DFT results

Q: What does WC give for LaPdMnGe2 (I-4m2) (+2% biaxial strain in the (110) plane)?
A: The density of states within about 0.2 eV of the Fermi level is 0.479 states/eV per atom, the spin polarisation near the Fermi level is -0.98 % and the largest spin moment on one atom is 3.527 μB.

Task: estimate the r²SCAN+rVV10 result for W3CuAl2 (P2/m) (on the lattice of Ti3CuAl2).
Answer: density of states within about 0.2 eV of the Fermi level 0.575 states/eV per atom

Q: What does PBEsol give for Ta4Ti (R-3m)?
A: The density of states within about 0.2 eV of the Fermi level is 1.523 states/eV per atom.

Task: estimate the PBEsol result for W2GaCuO6 (R3) (+0.8% equibiaxial strain in (0001)).
Answer: density of states within about 0.2 eV of the Fermi level 0.516 states/eV per atom, energy relative to the unstrained cell 1.302 meV/atom and mean in-plane stress, positive in tension 2.396 GPa

Q: What does SOGGA11 give for InNiPdZn (F-43m)?
A: The density of states within about 0.2 eV of the Fermi level is 0.521 states/eV per atom and the mean Fermi velocity is 6.885 10⁵ m/s.

Task: estimate the r²SCAN result for InAg2Ti (P2/m).
Answer: density of states within about 0.2 eV of the Fermi level 0.640 states/eV per atom, mean Fermi velocity 3.527 10⁵ m/s, Drude plasma energy (mean over directions) 4.103 eV and resistivity times mean free path, ρλ (mean over directions) 13.88 10⁻¹⁶ Ω m²

Task: estimate the PBEsol result for CuScHf (P4/nmm) (in the HfTiCu lattice) (remark: doubtful: two programs disagree under PBEsol).
Answer: density of states within about 0.2 eV of the Fermi level 0.919 states/eV per atom, largest spin moment on one atom 0.346 μB, Drude plasma energy (mean over directions) 3.595 eV, Drude plasma energy (in the basal plane) 3.947 eV, Drude plasma energy (along c) 2.761 eV and resistivity times mean free path, ρλ (mean over directions) 13.24 10⁻¹⁶ Ω m²

Task: estimate the BLYP result for Ir2Nb (I4/mmm).
Answer: density of states within about 0.2 eV of the Fermi level 1.505 states/eV per atom and mean Fermi velocity 2.579 10⁵ m/s

Task: estimate the r²SCAN result for AgW5 (Cmmm).
Answer: density of states within about 0.2 eV of the Fermi level 0.786 states/eV per atom, Drude plasma energy (mean over directions) 4.256 eV and resistivity times mean free path, ρλ (mean over directions) 12.25 10⁻¹⁶ Ω m²

Task: estimate the vdW-DF3-opt2 result for VNb3 (P4/mmm).
Answer: density of states within about 0.2 eV of the Fermi level 1.678 states/eV per atom and mean Fermi velocity 4.065 10⁵ m/s

Q: What does TPSS give for ordered Ti0.5Hf0.5CuGe2 (P4mm) (in the TiTaCu2Ge4 lattice)?
A: The density of states within about 0.2 eV of the Fermi level is 0.426 states/eV per atom.

Q: What does HSE06 give for SrSe4 (Cmmm) (remark: doubtful: it relaxed to a cell whose proportions differ from the given one's by over 8%)?
A: The density of states within about 0.2 eV of the Fermi level is 0.322 states/eV per atom.

Q: What does r²SCAN+D3(BJ) give for Pt2VS6 (C2/m) (in the SnPt2S6 lattice)?
A: The density of states within about 0.2 eV of the Fermi level is 0.474 states/eV per atom, the spin polarisation near the Fermi level is 68.79 % and the largest spin moment on one atom is 1.333 μB.

Q: What does r²SCAN give for L12 Pd3Fe (+1.5% equibiaxial strain in (110))?
A: The density of states within about 0.2 eV of the Fermi level is 0.574 states/eV per atom, the mean Fermi velocity is 3.998 10⁵ m/s, the spin polarisation near the Fermi level is -44.98 %, the largest spin moment on one atom is 3.594 μB, the energy relative to the unstrained cell is 6.340 meV/atom and the mean in-plane stress, positive in tension is 4.607 GPa.
Measurements on unstrained Pd3Fe (Pm-3m) find an ordered moment of 3 μB (for Fe, neutron diffraction).

Task: estimate the PBEsol result for Zn4MoZr (F-43m).
Answer: density of states within about 0.2 eV of the Fermi level 0.441 states/eV per atom, shear modulus (Hill average) 88.37 GPa, Young's modulus (Hill average) 221.9 GPa, elastic constant C11 270.6 GPa, elastic constant C12 91.81 GPa and elastic constant C44 87.69 GPa

Task: estimate the TM result for Fe2CuAl3 (P4/mmm) (+0.75% uniaxial strain along [110]).
Answer: density of states within about 0.2 eV of the Fermi level 0.780 states/eV per atom, spin polarisation near the Fermi level -14.05 % and largest spin moment on one atom 0.075 μB

Q: What does SG4 give for Ni5TiSb (P4/mmm)?
A: The density of states within about 0.2 eV of the Fermi level is 0.638 states/eV per atom.

Q: What does PBEsol give for Y2Pd2PBiO2 (P4mm)?
A: The density of states within about 0.2 eV of the Fermi level is 0.708 states/eV per atom.

Q: What does PBEsol+SOC give for Pt3Ir5 (P4/mmm)?
A: The density of states within about 0.2 eV of the Fermi level is 1.308 states/eV per atom.

Task: estimate the BLYP result for Al2NiNb (Pmmn) (in the NbNiCu2 lattice).
Answer: density of states within about 0.2 eV of the Fermi level 0.656 states/eV per atom

Q: What does HSE06+D3(BJ) give for CdI2-type HfTe2 (external pressure of 0.5 GPa)?
A: The density of states within about 0.2 eV of the Fermi level is 0.184 states/eV per atom and the mean Fermi velocity is 4.789 10⁵ m/s.

Q: What does HSE06 give for WGa2 (R-3m)?
A: The density of states within about 0.2 eV of the Fermi level is 0.425 states/eV per atom, the shear modulus (Hill average) is 55.17 GPa, the Young's modulus (Hill average) is 147.6 GPa, the elastic constant C11 is 203.4 GPa, the elastic constant C12 is 127.8 GPa and the elastic constant C13 is 120.4 GPa.

Task: estimate the r²SCAN+rVV10 result for Al3NiIr2Ti3 (P-62m).
Answer: density of states within about 0.2 eV of the Fermi level 0.242 states/eV per atom

Task: estimate the rev-vdW-DF2 result for CaY4 (I4/m).
Answer: density of states within about 0.2 eV of the Fermi level 1.678 states/eV per atom